{"compound": "ZnBe2Te3", "space_group": "Cc", "method": "r²SCAN+rVV10", "atomic volume [A^3/atom]": 24}
{"compound": "tetragonal Mg₂BaF₆", "space_group": "P4/mmm", "method": "r²SCAN", "atomic volume [A^3/atom]": 14}
{"compound": "Sc2GeTe4", "space_group": "C2/m", "method": "r²SCAN", "atomic volume [A^3/atom]": 30}
{"compound": "tetragonal Al₆Fe₅", "space_group": "I4/mmm", "method": "r²SCAN", "atomic volume [A^3/atom]": 12}
{"compound": "monoclinic YNa₃Br₆", "space_group": "P2₁/c", "method": "r²SCAN", "atomic volume [A^3/atom]": 30}
{"compound": "monoclinic ordered BeSnAs₁.₅P₀.₅", "space_group": "C2", "method": "r²SCAN", "atomic volume [A^3/atom]": 22}
{"compound": "orthorhombic RaBrCl", "space_group": "Pnma", "method": "r²SCAN+rVV10", "atomic volume [A^3/atom]": 34}
{"compound": "rhombohedral BiGeTe₃", "space_group": "R3̄", "method": "r²SCAN+D4", "atomic volume [A^3/atom]": 34}
{"compound": "orthorhombic CdBa", "space_group": "Cmcm", "system": "nonmagnetic calculation", "method": "r²SCAN", "atomic volume [A^3/atom]": 40}
{"compound": "orthorhombic Ga₂PbBr₄", "space_group": "Cmmm", "method": "r²SCAN+rVV10", "atomic volume [A^3/atom]": 33}
{"compound": "NaCl-type NaH", "method": "r²SCAN+rVV10", "atomic volume [A^3/atom]": 14, "expt.": "volume = 14.53 Å³/atom (diffraction)"}
{"compound": "orthorhombic ZnTi₂B₂", "space_group": "Cmmm", "method": "r²SCAN", "atomic volume [A^3/atom]": 11}